DFT results

formula & space group & case & functional & average volume per atom [Å³/atom] & lab value \\
\hline
ScAlN$_{2}$ & R-3m & +1% (0001) biaxial strain & LDA & 10 & - \\
Cd2V2O7 & C2/m & -3.6% biaxial strain in the (001) plane & r²SCAN & 14 & unstrained Cd2V2O7 (P-1): volume 12.79 Å³/atom (296 K, diffraction) \\
BaCaNb2O6 & P4/mmm & - & GGA-PBEsol & 13 & - \\
Li$_{4}$Cu$_{2}$AgAl & R-3m & - & MACE-MPA-0 (machine-learned potential) & 14 & - \\